DFT results

SnBr2 (Pnma) by DFT-HSE06 → calculated largest E_g near the Fermi energy 3.144 eV, calculated gap between the highest occupied and lowest unoccupied levels 3.144 eV [experimental value: band gap 3.4 eV (powder, 300 K, diffuse reflectance)]
Mg1 S2 Se2 Ta2 (Pnnm, orthorhombic) by MS2 (remark: doubtful: it includes the strain energy of another functional's geometry) → ΔE_mix vs. Pnnm MgTa2S4 and Pnnm MgTa2Se4 8.297 meV per atom
Fe1 Ir1 Rh1 V1 (I-4m2, tetragonal), Fe-site Mo, 1/8 substitution by TM (remark: doubtful) → density of electronic states g(E) within roughly 0.4 eV on either side of the Fermi level 0.836 states/eV per atom, spin polarization around the Fermi energy -2.15 %, net spin magnetisation per cell 1.82 Bohr magnetons, largest local magnetic moment (spin contribution) 2.524 Bohr magnetons
calcium metagermanate perovskite (Pnma, orthorhombic) by OFR2 → calculated largest E_g near the Fermi energy 2.374 eV, calculated gap between the highest occupied and lowest unoccupied levels 2.374 eV
Ru2 Si2 Yb1 (I4/mmm, tetragonal), (1 0 0) surface plane, 8.3 Å thick film by DFT (LDA) → density of electronic states g(E) within roughly 0.2 eV on either side of the Fermi level 0.555 states/eV per atom
Ge3 Mo1 Si3 W2 (Fmm2, orthorhombic), Si-site Zn (next to 1 Ge, 4 Mo, 4 Si and 1 W), 1/12 substitution by DFT-HSE06 → density of electronic states g(E) within roughly 0.4 eV on either side of the Fermi level 0.191 states/eV per atom
Co2 Cu3 Ni2 (R-3m, rhombohedral) by SevenNet-0 (machine-learned potential) → elastic tensor component C44 37.51 GPa, Poisson's ratio ν_H in the Hill approximation 0.373, longitudinal acoustic velocity (polycrystalline average) 5.350 km s⁻¹, transverse wave speed c_T in a polycrystalline solid 2.405 km s⁻¹, Debye temperature (elastic) 360.6 K
B2 ruthenium monoaluminide, Ru-site Ti, 1/16 substitution by DFT-PBEsol → density of electronic states g(E) within roughly 0.4 eV on either side of the Fermi level 0.667 states/eV per atom